According to DFT (r2SCAN), cubic AlTiCu2 (space group Fm-3m, no. 225) has a bulk modulus of 150 GPa.

At the r²SCAN+U level, monoclinic TaCu16Bi7O32 (space group C2, no. 5) shows a bulk modulus of 158 GPa.

At the DFT (r2SCAN) level, monoclinic Zn2Cd2Te3Se (space group C2, no. 5) shows a bulk modulus of 48 GPa.

At the r²SCAN+U level, Co2Si(P2O7)2 (space group C2/c) shows a bulk modulus of 73 GPa.

According to r²SCAN+rVV10, CdGeTeO6 (space group P312) has a bulk modulus of 144 GPa.

According to r²SCAN+rVV10, tetragonal CuAg2SbTe4 (space group I-42m, no. 121) has a bulk modulus of 49 GPa.

According to DFT (r2SCAN), orthorhombic AlPt2La (space group Pnma, no. 62) has a bulk modulus of 114 GPa.

At the r²SCAN+rVV10 level, tetragonal NbHfO4 (space group I41md, no. 109) shows a bulk modulus of 233 GPa.

At the r²SCAN+rVV10 level, tetragonal TlBC4N4 (thallium tetracyanoborate) (space group I41/a, no. 88) shows a bulk modulus of 16 GPa.

According to r²SCAN+D4, trigonal AlGeTe3 (space group P-31m, no. 162) has a bulk modulus of 27 GPa.

According to DFT (r2SCAN), Pd4GaGe3 (space group Pm) has a bulk modulus of 137 GPa.

According to DFT (PBEsol), rhombohedral TlPt8Ba3 (space group R3m, no. 160) has a bulk modulus of 133 GPa.

According to DFT (r2SCAN), thortveitite-type magnesium diarsenate has a bulk modulus of 116 GPa.

According to DFT-LDA, tetragonal MoMgSc (space group P4/nmm, no. 129) has a bulk modulus of 79 GPa.

According to DFT (r2SCAN), orthorhombic Ba2Sb2O5 (space group Pnma, no. 62) has a bulk modulus of 41 GPa.

At the DFT (r2SCAN) level, LiBO2 (space group I-42d) shows a bulk modulus of 172 GPa.

According to DFT (r2SCAN), tetragonal AlMo (space group P4/nmm, no. 129) has a bulk modulus of 178 GPa.

According to DFT-LDA, orthorhombic Ni2Hf3Si3 (space group Cmcm, no. 63) has a bulk modulus of 191 GPa.

In the lab, NbSi2 (P6222) shows a bulk modulus of 191.5 GPa (single crystal, resonant ultrasound spectroscopy). According to DFT (PBEsol), hexagonal niobium disilicide has a bulk modulus of 188 GPa.

According to r²SCAN+U+rVV10, monoclinic SnMn5Cl12 (space group C2/m, no. 12) has a bulk modulus of 23 GPa.

According to DFT (r2SCAN), hexagonal InY2Se (space group P63/mmc, no. 194) has a bulk modulus of 66 GPa.

At the DFT (r2SCAN) level, Gd2Mo4O15 (space group P-1) shows a bulk modulus of 63 GPa.

According to DFT (r2SCAN), monoclinic Ca2Ta2O7 (calcium pyrotantalate) (space group P21/c, no. 14) has a bulk modulus of 85 GPa.

At the DFT (PBEsol) level, tetragonal InCu2BSe4 (space group I-4, no. 82) shows a bulk modulus of 78 GPa.